Simulation summary

According to LDA, a sheet of ScOCl in Pmmn (1 layer) has a theoretical minimum direct band gap of 4.109 eV. At the HISS level, LaAgOSe in P4/nmm shows a theoretical minimum direct band gap of 2.588 eV and a hole effective mass m_h* harmonically averaged over directions of 0.547 m₀. According to HSE06, a (11-20)-oriented surface of Cd3Hg2STe4 in R3m (thickness t = 9.0 Å) has a theoretical minimum direct band gap of 1.807 eV. At the WC level, a (110)-oriented surface of ScNbO4 in C2/m (thickness t = 7.4 Å) shows a theoretical minimum direct band gap of 3.670 eV. Experimentally, ScNbO4 (P2/c) has an optical gap of 4.8 eV (from a fit with excitons, not a Tauc plot, at room temperature, by diffuse reflectance, on a powder). At the N12-SX level, CsNa5Bi2 in P3m1 (remark: doubtful: the run may have ended in a false, metastable or unconverged electronic or spin state) shows a theoretical minimum direct band gap of 0.189 eV. At the r2SCAN level, a (010)-oriented surface of B4P2AsSb in Cm (thickness t = 5.0 Å) (remark: doubtful: the cell isn't fully relaxed) shows a theoretical minimum direct band gap of 0.238 eV. At the HSE06@PBE level, MgInBr3 in Pnma shows a theoretical minimum direct band gap of 2.967 eV. At the r²SCAN+D3(BJ) level, a sheet of In2Sb4Se4Te5 in Cm (2 layers) shows a theoretical minimum direct band gap of 0.510 eV.